DFT results

| formula | symmetry | case | method | remark | theoretical E_g (direct) [eV] | observed |
|---|---|---|---|---|---|---|
| Cd2SSe | #166 | - | r²SCAN | - | 0.344 | - |
| (010)-oriented In3GaAs2Sb2 surface | #8 | 4.4 Å thick film | r²SCAN | - | 1.804 | - |
| wurtzite AlN | P63mc | (10-10) surface, 10.8 Å film | HSE06@PBE | - | 4.049 | bulk AlN (P63mc): band gap 6.1 eV |
| In2SeS | #160 | - | HSE06@PBE | - | 0.967 | - |
| BN | F-43m | (110) surface, 7.7 Å film | PBE0@PBE | - | 5.343 | BN (hexagonal (h-BN), P63/mmc): smallest direct gap 6.4 eV (film, 300 K, photocurrent spectroscopy) |
| ZrOS | #156 | free-standing 2D crystal, 1 ML | DFT-LDA | - | 1.976 | - |
| Ga2SeS | #156 | free-standing 2D crystal, 1 ML | HSE06@PBE | - | 3.246 | - |
| SnPbSSe | #156 | - | HSE03 | doubtful: the gap is so narrow that the bands may be crossed or inverted | 0.862 | - |